DFT results

orthorhombic RuWO₅ (Amm2) by GGA-PBE -> volume per atom 13.2 A^3/atom
CsCl-type LiAg by GGA-PBE -> calculated density 5.962 g/cc, mean nearest-neighbour distance 2.749 angstrom, lattice parameter along the a axis 3.174 angstrom, mean Ag-site bond distance (CN = 8) 2.749 angstrom; vs measured: density 5.99 g/cm³ (CsCl type), a = 3.169 Å (CsCl type (B2), at 49.88 at.% Li, X-ray diffraction)
rhombohedral TlInSe₃ (R3m) by LDA (remark: doubtful) -> density of electronic states g(E) within roughly 0.2 eV on either side of the Fermi level 0.215 states/eV per atom
rhombohedral Si₂CGe (R3m), biaxial ε∥ = -0.5%, (0001) plane by GGA-PBE -> strain along the (0001) plane normal 0.307 %
cubic InF₃ (Pm3̄m), biaxial ε∥ = -1%, (110) plane by LDA (remark: doubtful) -> lowest optical-branch frequency at the BZ center (negative for an imaginary mode) 111.1 1/cm
monoclinic HfPtS₄ (P2/m), biaxial ε∥ = +0.75%, (100) plane by PBE+D3(BJ) -> theoretical band-gap energy 0.65 eV
orthorhombic Lu₃TaO₇ (Cmmm) by SevenNet-l3i5 (machine-learned potential) -> lowest optical-branch frequency at the BZ center (negative for an imaginary mode) -191.1 1/cm
monoclinic Y₂Sc₃AlN₆ (C2/m) by PBE0 -> theoretical band-gap energy 1.95 eV
hexagonal Hf₃P₂S₃ (P6̄2m) by r²SCAN+rVV10 -> theoretical band-gap energy 0.00 eV
trigonal W₂SeTe₃ (P3m1), pressure: 6 GPa by MACE-MPA-0+D3(BJ) (machine-learned potential) -> volume per atom 21.5 A^3/atom
tetragonal Sc₂InN₃ (I4/mmm) by GGA-PBE -> shear modulus (VRH average) 122.3 GPa, E_VRH 300.2 GPa, elastic stiffness coefficient c11 372.9 GPa, elastic stiffness coefficient c12 69.44 GPa, elastic stiffness coefficient c13 116.7 GPa
hexagonal WSeTe (P6₃mc) by rev-vdW-DF2 -> ΔEf -0.28 eV/atom
tetragonal InGaTe₂ (I4/mcm), biaxial ε∥ = +3.6%, (001) plane by r²SCAN -> volume per atom 32.7 A^3/atom
tetragonal Ba₂NbSnSe₆ (P4/mmm) by GGA-PBE (remark: doubtful) -> density of electronic states g(E) within roughly 0.2 eV on either side of the Fermi level 0.283 states/eV per atom
orthorhombic In₂BSb₃ (Imm2), +2.4% [001] uniaxial strain by PET-MAD-S 1.6 (machine-learned potential) -> volume per atom 28.5 A^3/atom
VWN2 (R-3m), on the lattice of ZrWN2 by AM05 -> theoretical band-gap energy 0.00 eV
monoclinic SiO₂ (C2/c), -1.5% [001] uniaxial strain by GGA-PBE -> lattice parameter along the a axis 8.994 angstrom, length of lattice vector b 4.995 angstrom, lattice parameter c 8.823 angstrom, calculated density 2.168 g/cc, mean nearest-neighbour distance 1.620 angstrom, minimum first-shell coordination distance d_min of O 1.614 angstrom; vs measured: unstrained SiO2 (amorphous, fused quartz fiber): density 2.2 g/cm³
WPt6Al6 (Cm), -2% biaxial strain in the (001) plane by AM05 -> theoretical band-gap energy 0.00 eV
monoclinic GeSi₂O₆ (C2), -1.2% [001] uniaxial strain by LDA -> electron effective mass m* 0.52 m_0
monoclinic BiMnS₃ (C2/m), biaxial ε∥ = +2.25%, (010) plane by LDA (remark: doubtful) -> hole conductivity effective mass (directional harmonic mean) 0.804 m_0
CuGe4Se3Te2 (R3m) by GGA-PBEsol -> calculated density 6.474 g/cc, mean nearest-neighbour distance 2.750 angstrom, lattice parameter along the a axis 3.945 angstrom, lattice parameter c 48.32 angstrom, mean Cu-site bond distance (CN = 3) 2.583 angstrom
Sn₂S₃Se, 2D slab by GGA-PBE (remark: doubtful) -> VBM depth below vacuum 6.49 eV
trigonal PdCo₂ (P3̄m1) by GGA-PBE (remark: without LO-TO splitting) -> highest phonon wavenumber at q = 0 (without LO–TO splitting) 280 1/cm
24R-SiC (R3m), +3% biaxial strain in the (0001) plane by GGA-PBEsol -> lattice parameter along the a axis 3.173 angstrom, lattice parameter c 60.09 angstrom, calculated density 3.049 g/cc, mean nearest-neighbour distance 1.895 angstrom, minimum first-shell coordination distance d_min of Si 1.894 angstrom, first-shell Si bond distance (max.) 1.932 angstrom; vs measured: unstrained SiC (27R, R3m): a = 3.08, c = 68 Å; unstrained SiC (4H, P63mc): density 3.2 g/cm³
tetragonal KYIrO₄ (I4mm) by GGA-PBEsol -> calculated density 7.034 g/cc, mean nearest-neighbour distance 2.068 angstrom, lattice parameter along the a axis 3.866 angstrom, lattice parameter c 12.14 angstrom, mean radius of the first coordination shell around the yttrium site 2.110 angstrom
CdZnSSe (Pmm2), +2% biaxial strain in the (010) plane, other dimensions held by r²SCAN -> theoretical band-gap energy 1.27 eV; vs measured: Cd0.5Zn0.5S0.5Se0.5 (wurtzite, P63mc): band gap 2.45 eV (film, 300 K, optical transmission)
Zr6TiTe2 (P-62m) by LDA -> volume per atom 20.8 A^3/atom
hexagonal HfSiC₂ (P6₃mc) by GGA-PBEsol -> hole conductivity effective mass (directional harmonic mean) 0.382 m_0, shear modulus (VRH average) 56.13 GPa, E_VRH 152.0 GPa, elastic stiffness coefficient c11 291.6 GPa, elastic stiffness coefficient c12 101.9 GPa
rhombohedral CsLaS₂ (R3̄m), biaxial ε∥ = +2%, (0001) plane by PET-OMAD-S (machine-learned potential) -> total energy per atom referenced to zero strain 5.286 meV atom⁻¹, average in-plane normal stress (+ tensile, − compressive) 1.323 GPa
tetragonal InGa₂AlAs₄ (P4̄m2), -1.2% [100] uniaxial strain by GW (G0W0 from PBE) -> theoretical band-gap energy 1.10 eV
tetragonal BNO₄ (I4̄) by GGA-PBEsol -> static εr 6.3
In2GaAl3P6 (Cm), +1% uniaxial strain along [010] by HSE06@PBE -> theoretical smallest direct gap 2.340 eV